DFT results

We ran RPBE on cristobalite-like BPO<sub>4</sub> and found that its atomic volume is 11.4 Å³/atom. When it is measured, the volume is 10.38 Å³/atom (diffraction). We ran DFT (PBEsol) on Heusler AlTiCo<sub>2</sub> and found that its atomic volume is 12.0 Å³/atom. When In<sub>6</sub>S<sub>7</sub> in No. 11 is calculated with LAK, the atomic volume is 24.9 Å³/atom. Experimentally, In6S7 (P21/m) has a volume of 22.86 Å³/atom (diffraction). When 1:2 ordered perovskite Nb<sub>2</sub>MgBa<sub>3</sub>O<sub>9</sub> is calculated with r2SCAN0, the atomic volume is 13.5 Å³/atom. As measured, Nb2MgBa3O9 (P-3m1) has a volume of 13.65 Å³/atom (diffraction). When K3NaSn3Se8 in P4/nbm is calculated with r2SCAN+D4, the atomic volume is 30.4 Å³/atom. We ran HSEsol on L12 Rh<sub>3</sub>Th and found that its atomic volume is 16.6 Å³/atom. Experimentally, it has a volume of 18.17 Å³/atom (diffraction). When Bi<sub>3</sub>O<sub>4</sub>Cl in No. 15 is calculated with r2SCAN+D4, the atomic volume is 18.7 Å³/atom. Experimentally, it has a volume of 18.66 Å³/atom (293 K, diffraction). When In<sub>2</sub>Li<sub>2</sub>SiSe<sub>6</sub> in No. 9 is calculated with DFT (PBE), the atomic volume is 26.6 Å³/atom. When In2Li2SiSe6 (Cc) is measured, the volume is 25.07 Å³/atom (296 K, diffraction). When Heusler SnZrPd<sub>2</sub> is calculated with vdW-DF-cx, the atomic volume is 17.6 Å³/atom. When σ-Ta2Al in P42/mnm is calculated with PBE+D3, the atomic volume is 16.7 Å³/atom. When monoclinic Ga2S3 in Cc is calculated with BEEF-vdW, the atomic volume is 23.1 Å³/atom. In experiments on it, the volume is 21.34 Å³/atom (294 K, diffraction). We ran PET-MAD (a learned potential that was trained on r2SCAN), at its own relaxed structure and not DFT's on wurtzite MgTe and found that its atomic volume is 33.8 Å³/atom. When it is measured, the volume is 32.42 Å³/atom (diffraction). We ran r2SCAN meta-GGA on rock-salt TiN in Fm-3m and found that its atomic volume is 9.5 Å³/atom. In the lab, it shows a volume of 9.51 Å³/atom (diffraction). When rock-salt LaSe in Fm-3m is calculated with BEEF-vdW, the atomic volume is 28.9 Å³/atom. In the lab, it shows a volume of 27.65 Å³/atom (diffraction). We ran HSE06 hybrid DFT on TiBr<sub>2</sub> in No. 164 and found that its atomic volume is 31.1 Å³/atom. We ran HSE06 hybrid DFT on CdSb in No. 61 and found that its atomic volume is 29.4 Å³/atom. In experiments on it, the volume is 28.46 Å³/atom (diffraction). When 1T-HfTe2 in P-3m1 is calculated with AM05, the atomic volume is 29.9 Å³/atom. When β-SiC is calculated with MS2, the atomic volume is 10.3 Å³/atom. Experimentally, it has a volume of 10.35 Å³/atom (diffraction). We ran HSE06+D3 on InYBa<sub>2</sub>Se<sub>5</sub> in No. 36 and found that its atomic volume is 28.4 Å³/atom. Experiment gives it a volume of 29.37 Å³/atom (153 K, diffraction). When Cs<sub>4</sub>GeP<sub>4</sub>Se<sub>12</sub> in No. 29 is calculated with LAK, the atomic volume is 34.1 Å³/atom. Measurements on Cs4GeP4Se12 (Pca21) find a volume of 32.01 Å³/atom (293 K, diffraction). We ran vdW-DF-cx on PdMn in No. 221 and found that its atomic volume is 14.0 Å³/atom. Experiment gives it a volume of 15.63 Å³/atom (diffraction). When Ba3InS4Cl in I4/mcm is calculated with r2SCAN0, the atomic volume is 28.2 Å³/atom. In the lab, it shows a volume of 27.93 Å³/atom (296 K, diffraction). When Tl<sub>3</sub>PS<sub>4</sub> in No. 62 is calculated with HSE06+D3, the atomic volume is 25.7 Å³/atom. Experiment gives it a volume of 26.53 Å³/atom (diffraction). When InP is calculated with r2SCAN+rVV10, the atomic volume is 25.5 Å³/atom. Experimentally, it has a volume of 25.27 Å³/atom (diffraction).